1. NbCo4Ag [F-43m]: HSE06 (remark: doubtful) energy of formation 0.00 eV/atom
2. Pt2CdCu [P4mm]: PET-OMAD-S (machine-learned potential) energy of formation -0.10 eV/atom
3. ScZrRuZn [F-43m]: MACE-MPA-0 (machine-learned potential) energy of formation -0.44 eV/atom
4. PbCdSSe [R3m]: LDA mean electron mass 0.20 m_e
5. Cd3Mg2Te5 [R3m]: WC calculated band gap 1.13 eV; vs observed: Cd0.6Mg0.4Te (alloy, F-43m): band gap 2.35 eV (film, 5 K)
6. ThSeF2 [Pmmn], on the lattice of ThSF2: HSE06 (remark: without LO-TO splitting) top optical phonon 427 cm-1
7. HfGeP [P4/nmm]: WC density of states within about 0.2 eV of the Fermi level 0.325 states/eV per atom
8. Cs2MgIBr3 [Immm]: vdW-DF-C09 energy of formation -2.01 eV/atom